{"formula": "NaLaCd4P4", "sg": "P2/m", "case": "(100) surface, 21.0 Å film", "xc": "DFT-LDA", "ionization potential [eV]": 4.5}
{"formula": "MnTiI6", "sg": "R3", "case": "free-standing 2D crystal, 1 ML", "xc": "GGA-PBE", "ionization potential [eV]": 5.6}
{"formula": "zincblende gallium(III) nitride(110) surface", "sg": "F-43m", "case": "9.7 Å slab", "xc": "DFT-LDA", "ionization potential [eV]": 6.1, "measured": "GaN (P63mc): ionisation energy = 7.5 eV (p-type; sum of electron affinity and band gap)"}
{"formula": "stannite Cu2CdGeSe4", "sg": "I-42m", "case": "(100) surface, 8.6 Å film", "xc": "r2SCAN meta-GGA", "ionization potential [eV]": 5.7}
{"formula": "NaAgClBr(11-20) surface", "sg": "R3m", "case": "4.1 Å slab", "xc": "GGA-PBE", "ionization potential [eV]": 6.5}
{"formula": "Sn3SSe5", "case": "free-standing 2D crystal", "xc": "GGA-PBE", "remark": "doubtful", "ionization potential [eV]": 5.9}
{"formula": "CSi2N4(010) surface", "sg": "P2_1/m", "case": "6.9 Å slab", "xc": "HSE06@PBE", "ionization potential [eV]": 6.1}
{"formula": "Sb2Te3 (antimony tritelluride)", "sg": "R-3m", "case": "free-standing 2D crystal, 2-layer-thick film", "xc": "r2SCAN+D3(BJ)", "ionization potential [eV]": 4.7}
{"formula": "sinoite (disilicon dinitride oxide)", "case": "(010) surface plane, 5.5 Å slab", "xc": "HSE06@PBE", "ionization potential [eV]": 7.2}
{"formula": "trigonal Te", "sg": "P3121", "case": "(0001) surface, 11.9 Å film", "xc": "DFT-LDA", "ionization potential [eV]": 5.4, "measured": "Te (P3121): ionisation energy = 4.9 eV (photoemission threshold)"}
{"formula": "Zn2AsBr", "sg": "R3m", "case": "sheet, 1 layer", "xc": "PBE+D3(BJ)", "ionization potential [eV]": 4.2}
{"formula": "GaAl2PAs2(100) surface", "sg": "I-4m2", "case": "4.0 Å slab", "xc": "GGA-PBE", "ionization potential [eV]": 5.5}
{"formula": "Sn7S2Se5(110) surface", "sg": "C2/m", "case": "8.1 Å slab", "xc": "vdW-DF", "ionization potential [eV]": 4.8}
{"formula": "InAlO3(10-10) surface", "sg": "P6_3/mmc", "case": "5.6 Å slab", "xc": "r2SCAN meta-GGA", "ionization potential [eV]": 6.2}
{"formula": "rhombohedral CrCl3", "sg": "R-3", "case": "sheet, 2 layers", "xc": "vdW-DF-cx", "ionization potential [eV]": 6.4}
{"formula": "2H-tungsten disulphide", "sg": "P6_3/mmc", "case": "free-standing 2D crystal, 3-layer-thick film", "xc": "r2SCAN+rVV10", "ionization potential [eV]": 5.4, "measured": "WS2 (R3m): ionisation energy = 5.74 eV (film, 1 layer)"}
{"formula": "Ga2AlAs2Sb(100) surface", "sg": "I-4m2", "case": "4.2 Å slab", "xc": "GGA-PBEsol", "ionization potential [eV]": 5.0}
{"formula": "monoclinic zirconium oxide(001) surface", "case": "10.6 Å slab", "xc": "GGA-PBE", "ionization potential [eV]": 7.1}
{"formula": "Ge4Si(100) surface", "sg": "C2/m", "case": "slab thickness 17.1 Å, H-passivated", "xc": "HSE06@PBE", "ionization potential [eV]": 4.7}
{"formula": "BiSbI6", "sg": "R3", "case": "sheet, 3 layers", "xc": "PBE+D3", "ionization potential [eV]": 6.1}
{"formula": "K2CdSiSe4(100) surface", "sg": "I-4", "case": "3.8 Å slab", "xc": "DFT-LDA", "ionization potential [eV]": 5.2}
{"formula": "Ge4Si3C(11-20) surface", "sg": "P3m1", "case": "7.5 Å slab", "xc": "r2SCAN meta-GGA", "ionization potential [eV]": 4.7}
{"formula": "In3PAsSb(100) surface", "sg": "Imm2", "case": "4.4 Å slab", "xc": "GGA-PBE", "ionization potential [eV]": 4.7}
{"formula": "Li2CaSiO4", "sg": "I-42m", "case": "(100) surface, 10.1 Å film", "xc": "GGA-PBEsol", "ionization potential [eV]": 6.9}
{"formula": "MoSeTe", "sg": "P6_3mc", "case": "free-standing 2D crystal, 2-layer-thick film", "xc": "LDA+SOC", "remark": "doubtful", "ionization potential [eV]": 4.4}
{"formula": "SnPtS4", "sg": "P2/m", "case": "free-standing 2D crystal, 1 ML", "xc": "PBE+D3(BJ)", "ionization potential [eV]": 6.1}
{"formula": "Ba2CaMoO6(110) surface", "sg": "Fm-3m", "case": "5.9 Å slab", "xc": "r2SCAN meta-GGA", "ionization potential [eV]": 4.9}
{"formula": "Al2CS", "sg": "R3m", "case": "(11-20) surface, 10.4 Å film", "xc": "HSEsol", "ionization potential [eV]": 5.3}
{"formula": "CsAuBr3 perovskite", "sg": "I4/mmm", "case": "(100) surface, 11.9 Å film", "xc": "GGA-PBE", "ionization potential [eV]": 6.2}
{"formula": "InGaAlAs3(100) surface", "sg": "Imm2", "case": "8.2 Å slab", "xc": "PBE+rVV10L", "ionization potential [eV]": 5.0}
{"formula": "rocksalt strontia(001) surface", "case": "10.3 Å slab", "xc": "HSE06@PBE", "ionization potential [eV]": 4.8}
{"formula": "Hg3SeTe2", "sg": "P3m1", "case": "(11-20) surface, 4.5 Å film", "xc": "DFT-LDA", "ionization potential [eV]": 5.3}